formula; space group; case; lab value; theory; remark; B0 [GPa]
NiO; Fm-3m; -; bulk modulus = 199 GPa (halite, static compression); PBE; "not the ground state; doubtful"; 168
SnO2; P3221; -; SnO2 (P42/mnm): bulk modulus = 203 GPa (polycrystal, ultrasonic); PBE; -; 17
FeIr3; Pm-3m; -; -; PBE; not the ground state; 281
Mn3PdFe3; R3; -; -; PET-OMat-S (machine-learned potential); -; 109
FeCoB; Ima2; -; -; PET-OMat-S (machine-learned potential); -; 241
ScInN2; R-3m; -; -; PBE; -; 179
TiPt3Si4; Pm; -; -; PET-OMAD-S (machine-learned potential); -; 171
zinc-blende InSb; -; -; bulk modulus = 46.9 GPa (298 K, adiabatic); RPBE+D3; -; 39
Fe3Pd5; Pm; -; -; EAM (force field); -; 176
GaAlSb2; P3m1; -; -; PBEsol; -; 53
PbCuO2; P4mm; -; -; LDA; -; 62
Zr4AlN3; P63/mmc; -; -; SevenNet-l3i5 (machine-learned potential); -; 189
hcp Fe; -; -; Fe (Im-3m): bulk modulus = 170 GPa (isothermal); LDA; -; 349
hcp Ir; -; -; Ir (phase not stated): bulk modulus = 355 GPa (298 K, isothermal); PET-OMat-S (machine-learned potential); -; 335
WCo; P-6m2; keeping the WRu lattice; -; SevenNet-0 (machine-learned potential); -; 89
SnPbSi6; R3m; -; -; PET-OMAD-S (machine-learned potential); -; 68